Simulation summary

Mo2PtAg in Pmm2 was studied in LDA, where its volume per atom equals 15.0 Å³ per atom. NdNi2Ga in Pnma was studied in PBE, where its volume per atom equals 17.1 Å³ per atom. Pd3Cd3Bi2 in Pm was studied in PBEsol, where its volume per atom equals 20.2 Å³ per atom. Within PBEsol, HfNb2N3 in I4/mmm (+1.5% biaxial strain in the (110) plane) is found to have a volume per atom of 11.1 Å³ per atom. Within SevenNet-l3i5 (machine-learned potential), ordered SrZr0.5Ti0.5O3 in P4mm is found to have a volume per atom of 13.7 Å³ per atom. Within MACE-MPA-0 (machine-learned potential), Ag3Cu2PdSn2 in R3m is found to have a volume per atom of 17.3 Å³ per atom. Within PW91, α-CsCl in Pm-3m is found to have a volume per atom of 36.6 Å³ per atom. As measured, CsCl (Pm-3m) has a volume of 34.84 Å³/atom (diffraction). L12 Ag3In was studied in PBE, where its volume per atom equals 19.0 Å³ per atom. In experiments on Ag3In (Pm-3m), the volume is 17.79 Å³/atom (diffraction). HfTa in P-3m1 was studied in PBE+D3(BJ)-ATM+SOC, where its volume per atom equals 19.9 Å³ per atom. PbCaTiSnO6 in I-4 was studied in PBE, where its volume per atom equals 12.7 Å³ per atom. Ta2O5 in Pmm2 was studied in PET-OMat-S (machine-learned potential), where its volume per atom equals 12.8 Å³ per atom. Experiment gives Ta2O5 (Pmmm) a volume of 12.73 Å³/atom (diffraction). Co4InTl in P-6m2 was studied in LDA, where its volume per atom equals 13.3 Å³ per atom.